[PBE] monoclinic W2MoGe2Si4 [Cm, No. 8]: lattice constant a = 8.646 Å, lattice constant b = 3.266 Å, lattice constant c = 9.801 Å
[PBEsol] MgF2 [Pa-3], Cu substituting for Mg, 12.5% Cu: lattice constant a = 4.947 Å, mean distance from the doped site to its 6 nearest neighbours = 2.038 Å, change in volume per atom = 0.391 %
[PBE+D3(BJ)] hexagonal TaWSe4 [P-6m2, No. 187], Bi_Se (next to 3 Ta), with 25% bismuth: lattice constant a = 3.298 Å, lattice constant c = 13.85 Å, mean distance from the doped site to its 3 nearest neighbours = 3.081 Å, change in volume per atom = 6.151 %
[PBE] rhombohedral CdNiSe2 [R3m, No. 160]: lattice constant a = 4.070 Å, lattice constant c = 20.09 Å, density = 5.690 g/cm³, mean distance to the nearest neighbour = 2.435 Å, shortest distance between two atoms = 2.352 Å
[PBE] trigonal GaAlNAs [P3m1, No. 156], Cd_Ga, 1 out of 9: lattice constant a = 3.616 Å, lattice constant c = 6.081 Å, mean distance from the doped site to its 3 nearest neighbours = 2.436 Å, change in volume per atom = 0.876 %
[PBEsol] Ga2AlNP2 [Imm2]: lattice constant a = 3.616 Å, lattice constant b = 3.666 Å, lattice constant c = 15.02 Å, density = 4.044 g/cm³, mean distance to the nearest neighbour = 2.159 Å, shortest distance between two atoms = 1.990 Å
[PBEsol] SrGa2Al2 [Imm2]: lattice constant a = 4.368 Å, lattice constant b = 4.457 Å, lattice constant c = 10.93 Å, density = 4.386 g/cm³, mean distance to the nearest neighbour = 2.740 Å, shortest distance between two atoms = 2.542 Å
[r²SCAN] monoclinic ordered Sn0.5Si0.5O2 [Pc, No. 7]: lattice constant a = 5.236 Å, lattice constant b = 5.303 Å, lattice constant c = 9.075 Å
[PBEsol] hexagonal Ta2NbN3 [P-62c, No. 190], Zr_Ta (6-fold site), 1 out of 12: lattice constant a = 5.195 Å, lattice constant c = 5.809 Å, mean distance from the doped site to its 6 nearest neighbours = 2.211 Å, change in volume per atom = 0.727 %
[PBEsol] HfTiV2O8 [Pm], Cl substituting for O (site 6 of 8), 6.25% Cl: lattice constant a = 5.908 Å, lattice constant b = 3.728 Å, lattice constant c = 9.205 Å, mean distance from the doped site to its 2 nearest neighbours = 2.341 Å, change in volume per atom = 1.861 %
[r²SCAN] spinel MgCo2O4: lattice constant a = 8.081 Å; vs expt.: a = 8.13 Å (H1_1 (spinel type), diffraction)
[r²SCAN] W3Mo5N8 [P-6m2]: lattice constant a = 2.847 Å, lattice constant c = 22.99 Å
[LDA] wurtzite InP [P63mc, No. 186]: lattice constant a = 4.111 Å, lattice constant c = 6.753 Å, density = 4.899 g/cm³, mean distance to the nearest neighbour = 2.521 Å, shortest distance between two atoms = 2.521 Å; vs expt.: InP (P63mc): a = 4.142, c = 6.801 Å (nanostructure, X-ray diffraction); InP (zincblende, F-43m): density 4810 kg/m³ (298 K)
[PBE+D3(BJ)] orthorhombic LaYO2I2 [Imma, No. 74]: lattice constant a = 5.693 Å, lattice constant b = 5.708 Å, lattice constant c = 18.21 Å, density = 5.766 g/cm³, mean distance to the nearest neighbour = 2.643 Å, mean spacing of the layers = 9.104 Å
[PBE] double perovskite Ba2CaIrO6, Sb_Ir, 1 out of 4 (remark: not the ground state): lattice constant a = 8.492 Å, mean distance from the doped site to its 6 nearest neighbours = 2.010 Å, change in volume per atom = 0.903 %
[rev-vdW-DF2] BN [P-6m2], C substituting for N (site 2 of 2), 7.14% C: lattice constant a = 2.525 Å, lattice constant c = 6.456 Å, mean distance from the doped site to its 3 nearest neighbours = 1.511 Å, change in volume per atom = 0.834 %
[PBEsol] Na3PS4, thin film exposing the (001) face, thickness ≈ 14 Å, indices referred to the ordered cell: lattice constant a = 6.920 Å, mean distance to the nearest neighbour = 2.342 Å, height between the outermost atoms = 12.89 Å
[PBEsol] Ba2LaCu2TaO8 [P4/mmm], Ga substituting for Cu, 1 in 4: lattice constant a = 3.976 Å, lattice constant c = 11.89 Å, mean distance from the doped site to its 4 nearest neighbours = 1.951 Å, change in volume per atom = 0.813 %
[PBEsol] vacancy-ordered double perovskite Rb2WCl6: lattice constant a = 9.843 Å, density = 3.952 g/cm³, mean distance to the nearest neighbour = 2.610 Å, shortest distance between two atoms = 2.361 Å; vs expt.: a = 10.02 Å (synchrotron powder X-ray diffraction)
[PBEsol] monoclinic Li5TaO5 [C2/m, No. 12], Nb_Ta, 1 out of 6: lattice constant a = 9.683 Å, lattice constant b = 3.997 Å, lattice constant c = 5.785 Å, mean distance from the doped site to its 6 nearest neighbours = 1.985 Å, change in volume per atom = -0.061 %
[PBE] ferrite (Fe): lattice constant a = 2.831 Å, density = 8.170 g/cm³, mean distance to the nearest neighbour = 2.452 Å, shortest distance between two atoms = 2.452 Å; vs expt.: a = 2.87 Å (α), density 7.87 g/cm³ (α, bcc, 298 K)
[r2SCAN+D3(BJ)] rhombohedral ordered In3Te3.75Se0.25 [R3m, No. 160]: lattice constant a = 8.533 Å, lattice constant c = 40.73 Å
[r²SCAN] HfN [P63/mmc]: lattice constant a = 3.134 Å, lattice constant c = 5.410 Å
[r²SCAN] monoclinic Hf6ZrN7 [C2/m, No. 12]: lattice constant a = 10.62 Å, lattice constant b = 3.190 Å, lattice constant c = 9.608 Å, β of the conventional cell = 95.67 °